DFT results

When SiO2 in C2221 is calculated with Vashishta (force field), the volume per atom is 14.4 Å3/atom. Experimentally, SiO2 (C2221) has a volume of 15.08 Å³/atom (diffraction).
We ran r2SCAN+D3(BJ) on BiSbSeTe$_{2}$ in C2/m and found that its volume per atom is 31.9 Å3/atom.
When cubic perovskite NbNaO$_{3}$ is calculated with DFT (LDA), the volume per atom is 12.0 Å3/atom. Experiment gives it a volume of 12.24 Å³/atom (diffraction).
We ran DFT-PBE on SnSi$_{7}$ in P$\bar{4}$3m and found that its volume per atom is 22.1 Å3/atom.
When monoclinic GaInO$_{3}$ is calculated with DFT (r2SCAN), the volume per atom is 12.3 Å3/atom. In the lab, GaInO3 (P63/mmc) shows a volume of 11.42 Å³/atom (diffraction).
When Al$_{2}$In$_{2}$ScYN$_{6}$ in Pm is calculated with SevenNet-0+D3(BJ) (machine-learned potential), the volume per atom is 11.4 Å3/atom.
We ran PET-OMat-S (machine-learned potential) on MnLiAs in P4/nmm (remark: not the ground state) and found that its volume per atom is 15.7 Å3/atom.
We ran DFT-PBEsol on La3YO6 in P3m1 and found that its volume per atom is 15.3 Å3/atom.
We ran DFT-PBE on MnP-type RhGe and found that its volume per atom is 15.5 Å3/atom. Experiment gives it a volume of 15.01 Å³/atom (diffraction).
We ran DFT-PBE on ZrAsPS$_{6}$ in Pm and found that its volume per atom is 27.2 Å3/atom.
We ran SevenNet-0 (machine-learned potential) on Pb$_{2}$Fe$_{3}$Hf$_{3}$Ge in P$\bar{6}$ and found that its volume per atom is 18.0 Å3/atom.
When SiGe2C in P-4m2 is calculated with PET-OMAD-S (machine-learned potential), the volume per atom is 16.3 Å3/atom.